With r2SCAN, we obtain for YMoC2 (space group Pnma) an average volume per atom of 13.0 Å3/atom.
Calculations on MgCrF6 (space group R-3) with r2SCAN yield an average volume per atom of 12.0 Å3/atom. Measurements on it find a volume of 12.29 Å³/atom (diffraction).
With r2SCAN+rVV10, we obtain for V8Sn (space group I4/mmm) an average volume per atom of 14.1 Å3/atom.
Calculations on Ni2SiO4 (space group Pnma) with r2SCAN yield an average volume per atom of 10.1 Å3/atom. As measured, it has a volume of 10.11 Å³/atom (diffraction).
With r2SCAN+rVV10, we obtain for MgCdSeS (space group P3m1) an average volume per atom of 25.4 Å3/atom.
Calculations on Ca4Ir6O19 (space group I23) with r2SCAN yield an average volume per atom of 12.9 Å3/atom.
With optB86b-vdW, we obtain for BiSb2Te4 (space group R-3m) an average volume per atom of 32.8 Å3/atom.
With r2SCAN, we obtain for GaSiO3 (space group I41/a) (no spin) an average volume per atom of 15.7 Å3/atom.